First-principles data

- HfSSe [R3m], -2.4% [1$\bar{1}$00] uniaxial strain: PET-OMat-S+D3(BJ) (machine-learned potential) total energy per atom referenced to zero strain 3.614 meV atom⁻¹, uniaxial stress σ (positive in tension) -2.134 GPa
- ordered Cd$_{0.5}$Hg$_{0.5}$S [P3m1], P3m1 chemical order, 17% hetero-pairs: HSE06 (remark: doubtful: it includes the strain energy of another functional's geometry) total energy with respect to the P3m1 configuration with 33% unlike-atom pairs -0.513 meV atom⁻¹
- CsAu$_3$Se$_2$ [P$\bar{3}$m1], -1.5% biaxial strain parallel to (10$\bar{1}$0): GW (G₀W₀@PBE) calculated min. direct gap 2.191 eV
- barium hexaboride (BaB$_6$) [Pm$\bar{3}$m], under biaxial strain of +3% in the (111) plane, other dimensions fixed: AM05 lowest zone-centre optic mode frequency (negative when imaginary) 149.5 cm⁻¹
- CoCu [P-6m2]: PET-OMat-S (machine-learned potential) second-order elastic constant C$_{44}$ 48.44 GPa, Poisson's ratio (Voigt–Reuss–Hill average) 0.331, longitudinal sound speed in the polycrystalline material 5.362 km s⁻¹, transverse wave speed c$_T$ in a polycrystalline solid 2.696 km s⁻¹, elastic Debye temperature θ$_D$ 400.6 K
- TaWCN [Pmm2]: MACE-MPA-0 (machine-learned potential) volume per atom 11 A^3/atom
- Cu$_5$NiSn$_2$ [Pm], uniaxially strained by +1.6% along [001], zero transverse strain: LAK near-Fermi-level density of states (DOS, window half-width ≈ 0.2 eV) 0.334 states/eV per atom
- hafnium dihydride (HfH$_2$) [Fm$\bar{3}$m], using the TiH$_2$ cell parameters: PET-OMat-S (machine-learned potential) lowest zone-centre optic mode frequency (negative when imaginary) 1365 cm⁻¹
- Sn$_2$HfTiO$_6$ [Fm$\bar{3}$m]: HSE06 calculated electronic band gap 2.7 eV
- ordered ZnS$_{0.75}$Te$_{0.25}$ [Cm]: PBE0 calculated electronic band gap 2.6 eV
- TaIrSi [Pnma]: optB88-vdW volume per atom 15 A^3/atom; vs measured: volume 14.64 Å³/atom (diffraction)
- CoPtNi$_2$Al$_4$ [I4/mmm], under biaxial strain of -1.5% in the (001) plane, other dimensions fixed: PBE average nearest-neighbor distance ⟨d$_{NN}$⟩ 2.526 Å, shortest center-to-vertex distance in the Co coordination polyhedron 2.526 Å, distance from cobalt to the furthest atom in its first coordination sphere 2.526 Å
- TiNiSi [P$\bar{6}$2m], using the TiNiGa cell parameters: optB86b-vdW near-Fermi-level density of states (DOS, window half-width ≈ 0.2 eV) 0.916 states/eV per atom
- NiSiN$_2$ [P3m1]: PBE Fermi-level density of states 0.606 states/eV per atom, average band velocity magnitude at E$_F$ 2.506 10⁵ m/s
- Mg5ZnO6 [P2/m], -1.2% uniaxial strain along [001]: rigid-ion Morse (force field) total energy per atom referenced to zero strain 1.117 meV atom⁻¹, uniaxial stress σ (positive in tension) -3.162 GPa
- ordered MgS$_{0.5}$Te$_{0.5}$ [P3m1]: PBE (remark: without LO-TO splitting) top zone-centre optical mode 334 cm⁻¹
- LiNbO3-type zinc metagermanate, +2% biaxial strain parallel to (10$\bar{1}$0): PBE (remark: doubtful) distance from oxygen to the furthest atom in its first coordination sphere 2.047 Å
- PtS [P42/mmc], +2% biaxial strain in the (001) plane: optB88-vdW calculated electronic band gap 0.2 eV; vs measured: unstrained PtS (P42/mmc): optical gap 1.4 eV (at an unstated temperature, by diffuse reflectance)
- K4Cd2CS2 [P4/mmm], at 0.5 GPa: PBE volumetric strain -2.522 %
- ordered Ge$_{0.5}$Si$_{2.5}$N$_4$ [Pm]: PBEsol volume per atom 11 A^3/atom
- ordered Sn$_{0.375}$Si$_{0.625}$ [P$\bar{4}$3m]: PBEsol (remark: without LO-TO splitting) top zone-centre optical mode 424 cm⁻¹
- rutile-type iridium dioxide, -4.5% [001] uniaxial strain: LDA near-Fermi-level density of states (DOS, window half-width ≈ 0.2 eV) 0.474 states/eV per atom
- boron nitride (BN), two-dimensional crystal: rev-vdW-DF2 lowest zone-centre optic mode frequency (negative when imaginary) 803.9 cm⁻¹
- cubic strontium fluoride [Fm$\bar{3}$m], under biaxial strain of +1% in the (110) plane, other dimensions fixed: PBEsol total energy per atom referenced to zero strain 1.618 meV atom⁻¹, mean in-plane stress (negative in compression) 1.595 GPa